In experiments on MgO4Zn3 (alloy, P63mc), the band gap is 3.83 eV (film, optical absorption). Within HSE06@PBE, a neutral vacancy on the O sublattice (V_O) (site 4 of 8) in MgO4Zn3 (Cm) (32-atom supercell) is found to have a calculated widest band gap in the vicinity of the Fermi level of 2.104 eV and a calculated gap between the highest occupied and lowest unoccupied levels of 2.104 eV.